Simulation summary

When ordered Sc<sub>0.75</sub>In<sub>0.25</sub>N in C2/m, #12 is calculated with DFT (PBEsol), the cell parameter a is 10.55 Å, the unit-cell edge length b is 3.203 Å, the unit-cell edge length c is 5.525 Å, the calculated density is 5.517 g/cm³, the avg. NN distance r<sub>NN</sub> is 2.217 Å and the β angle of the conventional unit cell is 99.75 deg.
When HfWS<sub>2</sub>Se<sub>2</sub> in P3m1, #156 (at 1 GPa) is calculated with PBE+D3(BJ), the cell parameter a is 3.373 Å, the unit-cell edge length c is 24.47 Å, the calculated density is 8.048 g/cm³, the avg. NN distance r<sub>NN</sub> is 2.516 Å, the shortest Hf–neighbor distance in the first coordination shell is 2.499 Å and the distance from hafnium to the furthest atom in its first coordination sphere is 2.643 Å.
We ran DFT (PBEsol) on Cd2ZnN2 in I4/mmm (-1.5% uniaxial strain along [110]) and found that its cell parameter a is 3.369 Å, its unit-cell edge length c is 12.71 Å, its calculated density is 7.325 g/cm³, its avg. NN distance r<sub>NN</sub> is 2.050 Å, its shortest Zn–neighbor distance in the first coordination shell is 1.839 Å and its distance from zinc to the furthest atom in its first coordination sphere is 1.839 Å.
We ran DFT (PBE) on Ga5AlP6 in P3m1 (-1% biaxial strain in the (0001) plane) and found that its cell parameter a is 3.844 Å, its unit-cell edge length c is 19.26 Å, its calculated density is 3.783 g/cm³, its avg. NN distance r<sub>NN</sub> is 2.366 Å, its shortest Ga–neighbor distance in the first coordination shell is 2.366 Å and its distance from gallium to the furthest atom in its first coordination sphere is 2.390 Å.
We ran DFT (PBEsol) on ordered W<sub>0.5</sub>Mo<sub>0.5</sub>Si<sub>2</sub> in P2, #3 (+3% biaxial strain in the (001) plane) and found that its cell parameter a is 4.709 Å, its unit-cell edge length b is 8.160 Å, its unit-cell edge length c is 6.468 Å, its calculated density is 7.859 g/cm³, its avg. NN distance r<sub>NN</sub> is 2.540 Å and its shortest Si–neighbor distance in the first coordination shell is 2.531 Å.
We ran DFT (PBE) on InCu7O4 in C2/m and found that its cell parameter a is 6.479 Å, its unit-cell edge length b is 6.054 Å, its unit-cell edge length c is 9.224 Å, its calculated density is 5.809 g/cm³, its avg. NN distance r<sub>NN</sub> is 1.917 Å and its β angle of the conventional unit cell is 99.80 deg.
When Zn<sub>2</sub>GeSiN<sub>4</sub> in Pc, #7 is calculated with DFT (PBE), the cell parameter a is 5.159 Å, the unit-cell edge length b is 6.404 Å, the unit-cell edge length c is 5.388 Å, the calculated density is 5.365 g/cm³, the avg. NN distance r<sub>NN</sub> is 1.860 Å and the β angle of the conventional unit cell is 90.01 deg.
We ran DFT (PBE) on In<sub>4</sub>Al<sub>4</sub>P<sub>4</sub>Sb<sub>3</sub>As in R3m, #160 (-1% biaxial strain in the (0001) plane) and found that its cell parameter a is 8.450 Å, its unit-cell edge length c is 20.91 Å, its calculated density is 4.359 g/cm³, its avg. NN distance r<sub>NN</sub> is 2.484 Å, its shortest Sb–neighbor distance in the first coordination shell is 2.624 Å and its distance from antimony to the furthest atom in its first coordination sphere is 2.822 Å.
We ran PBE+U on TlGe<sub>3</sub>VO<sub>9</sub> in P-6c2, #188 and found that its cell parameter a is 7.022 Å and its unit-cell edge length c is 10.04 Å.
We ran DFT (PBEsol) on MgZnGe<sub>2</sub>O<sub>6</sub> in R3, #146 (+2% biaxial strain in the (0001) plane) and found that its cell parameter a is 5.069 Å, its unit-cell edge length c is 13.65 Å, its calculated density is 5.426 g/cm³, its avg. NN distance r<sub>NN</sub> is 1.924 Å, its shortest Zn–neighbor distance in the first coordination shell is 2.006 Å and its distance from zinc to the furthest atom in its first coordination sphere is 2.006 Å.
We ran DFT (PBE) on Pd<sub>3</sub>Ni<sub>4</sub> in R-3m, #166 (no spin) and found that its cell parameter a is 2.661 Å, its unit-cell edge length c is 44.29 Å, its calculated density is 10.16 g/cm³ and its avg. NN distance r<sub>NN</sub> is 2.529 Å.
When Mn<sub>4</sub>Au<sub>3</sub>AgO<sub>12</sub> in Im-3, #204 is calculated with PBE+U, the cell parameter a is 7.645 Å.
We ran DFT (r2SCAN) on rock-salt InSb in Fm-3m and found that its cell parameter a is 6.091 Å, its calculated density is 6.955 g/cm³, its avg. NN distance r<sub>NN</sub> is 3.045 Å and its shortest In nearest-neighbor distance is 3.045 Å. Experimentally, InSb (F-43m) has a density of 5.789 g/cm³ (single crystal, 293 K).
We ran DFT (PBEsol) on Ba2TiZrO6 in P4/mmm (at 6 GPa) and found that its cell parameter a is 4.052 Å, its unit-cell edge length c is 8.043 Å, its calculated density is 6.410 g/cm³, its avg. NN distance r<sub>NN</sub> is 2.151 Å, its shortest Zr–neighbor distance in the first coordination shell is 2.026 Å and its distance from zirconium to the furthest atom in its first coordination sphere is 2.097 Å.
When SiGeN2O in Cc is calculated with DFT (PBE), the cell parameter a is 9.210 Å, the unit-cell edge length b is 5.687 Å, the unit-cell edge length c is 5.030 Å, the calculated density is 3.649 g/cm³, the avg. NN distance r<sub>NN</sub> is 1.707 Å and the β angle of the conventional unit cell is 90.71 deg.
When 1T-tin(IV) selenide (+1.5% uniaxial strain along [11-20]) is calculated with PBE+D3(BJ), the cell parameter a is 3.847 Å, the unit-cell edge length c is 5.965 Å, the calculated density is 5.955 g/cm³, the avg. NN distance r<sub>NN</sub> is 2.725 Å, the shortest Sn–neighbor distance in the first coordination shell is 2.725 Å and the distance from tin to the furthest atom in its first coordination sphere is 2.744 Å. When unstrained SnSe2 (P-3m1) is measured, a = 3.808, c = 6.129 Å (powder X-ray diffraction). When unstrained SnSe2 (trigonal, P-3m1) is measured, the density is 6.01 g/cm³.
We ran PBE+D3(BJ) on H<sub>4</sub>MgZnO<sub>4</sub> in C2/m, #12 (+1.5% uniaxial strain along [010]) and found that its cell parameter a is 10.66 Å, its unit-cell edge length b is 3.233 Å, its unit-cell edge length c is 5.489 Å, its calculated density is 3.225 g/cm³, its avg. NN distance r<sub>NN</sub> is 1.198 Å and its shortest Zn–neighbor distance in the first coordination shell is 2.134 Å.
When Ni<sub>3</sub>AgCu<sub>2</sub>Sn<sub>2</sub> in Pmm2, #25 (+3.6% biaxial strain in the (001) plane) is calculated with DFT (PBE), the cell parameter a is 4.512 Å, the unit-cell edge length b is 5.926 Å, the unit-cell edge length c is 4.470 Å, the calculated density is 9.011 g/cm³, the avg. NN distance r<sub>NN</sub> is 2.624 Å and the shortest Cu–neighbor distance in the first coordination shell is 2.626 Å.
When Cs<sub>2</sub>Fe<sub>3</sub>CoF<sub>10</sub> in P-1, #2 is calculated with PBE+U, the cell parameter a is 6.632 Å, the unit-cell edge length b is 7.365 Å and the unit-cell edge length c is 7.478 Å.
We ran DFT (PBE) on ordered Ta<sub>0.5</sub>Nb<sub>0.5</sub>N in P-3m1, #164 (-2.4% biaxial strain in the (0001) plane) and found that its cell parameter a is 2.904 Å, its unit-cell edge length c is 11.35 Å, its calculated density is 12.10 g/cm³, its avg. NN distance r<sub>NN</sub> is 2.192 Å, its shortest Nb–neighbor distance in the first coordination shell is 2.191 Å and its distance from niobium to the furthest atom in its first coordination sphere is 2.202 Å.
When SnPb4Si in P3m1 is calculated with DFT (PBE), the cell parameter a is 4.722 Å, the unit-cell edge length c is 23.78 Å, the calculated density is 7.055 g/cm³, the avg. NN distance r<sub>NN</sub> is 2.860 Å, the shortest Sn–neighbor distance in the first coordination shell is 2.812 Å and the distance from tin to the furthest atom in its first coordination sphere is 3.009 Å.
When Sr<sub>4</sub>ScMn<sub>2</sub>O<sub>9</sub> in Fmm2, #42 is calculated with PBE+U, the cell parameter a is 5.485 Å, the unit-cell edge length b is 29.22 Å and the unit-cell edge length c is 5.547 Å.
We ran rev-vdW-DF2 on Ge2SSe in Pmn21 (+1.5% biaxial strain in the (010) plane) and found that its cell parameter a is 3.842 Å, its unit-cell edge length b is 21.48 Å, its unit-cell edge length c is 4.429 Å, its calculated density is 4.657 g/cm³, its avg. NN distance r<sub>NN</sub> is 2.505 Å and its shortest Ge–neighbor distance in the first coordination shell is 2.438 Å.
We ran DFT (PBE) on Pb<sub>6</sub>SSe<sub>5</sub> in P2/m, #10 and found that its cell parameter a is 7.571 Å, its unit-cell edge length b is 4.372 Å, its unit-cell edge length c is 10.71 Å, its calculated density is 7.824 g/cm³, its avg. NN distance r<sub>NN</sub> is 3.074 Å and its β angle of the conventional unit cell is 90.01 deg.